Computed values

TM predicts that tetragonal Y4NiCu3 in No. 123 has a mean atomic volume of 20.0 Å³ per atom.
PET-MAD-S 1.6+D3(BJ) (machine-learned potential) gives rhombohedral GeHfO3 in No. 160 a mean atomic volume of 14.0 Å³ per atom.
r²SCAN+SOC predicts that trigonal Ti3TaSn2 in No. 164 has a mean atomic volume of 18.1 Å³ per atom.
As measured, CoSb3 (Im-3) at ambient pressure has a volume of 23.05 Å³/atom (diffraction). r²SCAN+rVV10 predicts that cubic cobalt triantimonide in No. 204 (at 1 gigapascals) has a mean atomic volume of 22.7 Å³ per atom.
HSE06 hybrid DFT gives W3VCN in Imm2 (-1.5% biaxial strain in the (010) plane) a mean atomic volume of 11.3 Å³ per atom.
r2SCAN meta-GGA gives cubic beryllium telluride in No. 216 a mean atomic volume of 22.6 Å³ per atom.
optPBE-vdW predicts that Ga3AlP2Sb2 in P3m1 has a mean atomic volume of 25.7 Å³ per atom.
Experimentally, unstrained CuS (P63/mmc) has a volume of 17.04 Å³/atom (diffraction). HSE06 hybrid DFT predicts that CuS in P63mc (+1.2% biaxial strain in the (0001) plane) has a mean atomic volume of 17.6 Å³ per atom.
DFT (PBEsol) predicts that rhombohedral Na2CdSnCl6 in No. 146 has a mean atomic volume of 25.9 Å³ per atom.
r²SCAN+D4 gives monoclinic Ga2AsSb in No. 8 (uniaxially strained by +3% along [100]) a mean atomic volume of 25.8 Å³ per atom.
HSE06 hybrid DFT gives orthorhombic ZrRhPdAu in No. 47 (uniaxially strained by +1.6% along [010]) a mean atomic volume of 16.2 Å³ per atom.
DFT-LDA predicts that cubic Zr6AuAg in No. 200 has a mean atomic volume of 19.8 Å³ per atom.
r2SCAN meta-GGA predicts that monoclinic Te2SeSO8 in No. 8 has a mean atomic volume of 15.4 Å³ per atom.
MS-B86bl predicts that tetragonal NbNi in No. 129 has a mean atomic volume of 14.3 Å³ per atom.
DFT (PBEsol) predicts that orthorhombic Cd2HgZnSe4 in No. 25 has a mean atomic volume of 26.7 Å³ per atom.
HSE06 hybrid DFT gives monoclinic Cd2Ge2AsP3 in No. 5 a mean atomic volume of 23.2 Å³ per atom.